Calculated properties

Compound	Symmetry	Case	Method	Remark	Result	experiment
manganese ditelluride	No. 205	-	RPBE	-	density of states within about 0.4 eV of the Fermi level 0.851 states/eV per atom; spin polarisation near the Fermi level -29.94 %; largest spin moment on one atom 2.845 μB	ordered moment 4.28 μB (for Mn, at 4 K)
ReMo2TaS8	No. 10	at 3 GPa	r2SCAN+rVV10	-	density of states within about 0.4 eV of the Fermi level 0.505 states/eV per atom	-
Mo2Nb2Se7Te	No. 156	-	GFN1-xTB (tight binding)	-	density of states within about 0.4 eV of the Fermi level 0.547 states/eV per atom	-
ordered WSe0.5Te1.5	No. 6	+3% uniaxial strain along [010], other dimensions held	LDA	-	density of states within about 0.4 eV of the Fermi level 0.279 states/eV per atom	-
Al3Zr2C4	No. 194	-	LDA	-	density of states within about 0.4 eV of the Fermi level 0.113 states/eV per atom	-
TaTiC2	No. 10	-1.5% uniaxial strain along [001]	PBEsol	-	density of states within about 0.4 eV of the Fermi level 0.284 states/eV per atom; energy relative to the unstrained cell 3.685 meV/atom; uniaxial stress, positive in tension -7.345 GPa	-
Ga8CoLu2	No. 123	-	PBE	-	density of states within about 0.4 eV of the Fermi level 0.354 states/eV per atom	-
NiPd	No. 187	spins alternating (10-11) planes	PBE	doubtful	density of states within about 0.4 eV of the Fermi level 1.856 states/eV per atom	-